Calculations on Cu$_{3}$Ir (space group No. 139) with PET-OMat-S (machine-learned potential) yield a bulk elastic modulus of 181 GPa.
With PET-MAD-S 1.6 (machine-learned potential), we obtain for Ga7CCl12 (space group R-3) a bulk elastic modulus of 34 GPa.
Calculations on Cr3AlN (space group Pm-3m) with PBEsol yield a bulk elastic modulus of 257 GPa.
Calculations on stishovite (silica) (space group No. 136) with PBE yield a bulk elastic modulus of 270 GPa. When it is measured, the bulk modulus is 316 GPa (stishovite, adiabatic).
Calculations on ordered Hg$_{0.4}$Zn$_{0.6}$S$_{0.8}$Se$_{0.2}$ (space group No. 160) with PET-MAD-S 1.6 (machine-learned potential) yield a bulk elastic modulus of 63 GPa.
Calculations on rocksalt scandium nitride (space group No. 225) with PET-MAD-S 1.6 (machine-learned potential) yield a bulk elastic modulus of 202 GPa. When it is measured, the bulk modulus is 221 GPa (powder, synchrotron XRD in a diamond anvil cell to 53.9 GPa).
Calculations on Be$_{3}$CdS$_{2}$Te$_{2}$ (space group No. 160) with PBE yield a bulk elastic modulus of 60 GPa.
Calculations on PbZrO$_{3}$ (lead zirconate) (space group No. 221) (at 5 GPa) with PET-MAD-S 1.6 (machine-learned potential) yield a bulk elastic modulus of 191 GPa. Experimentally, PbZrO3 (Pbam) at ambient pressure has a bulk modulus of 102 GPa.
Calculations on vacancy-ordered double perovskite Rb2SnCl6 (space group Fm-3m) with BLYP yield a bulk elastic modulus of 10 GPa.
Calculations on ordered Cd$_{0.25}$Zn$_{0.75}$O (space group No. 8) with SevenNet-l3i5 (machine-learned potential) yield a bulk elastic modulus of 119 GPa.
Calculations on TaZr (space group No. 65) with EAM (force field) yield a bulk elastic modulus of 148 GPa.
With rVV10, we obtain for Fe (iron) (space group No. 225) (remark: doubtful) a bulk elastic modulus of 290 GPa. In experiments on Fe (α, Im-3m), the bulk modulus is 172 GPa (293 K).
Calculations on InAlAsSb (space group Pmm2) with MACE-MPA-0 (machine-learned potential) yield a bulk elastic modulus of 52 GPa.
Calculations on HfO$_{2}$ (hafnium oxide) (space group No. 137) with MACE-MPA-0+D3(BJ) (machine-learned potential) yield a bulk elastic modulus of 186 GPa. In the lab, HfO2 (PbCl2 type, Pnma) shows a bulk modulus of 340 GPa.
Calculations on rutile tungsten dioxide (space group No. 136) with r2SCAN yield a bulk elastic modulus of 317 GPa.
Calculations on GaAlBi2 (space group P3m1) with WC yield a bulk elastic modulus of 43 GPa.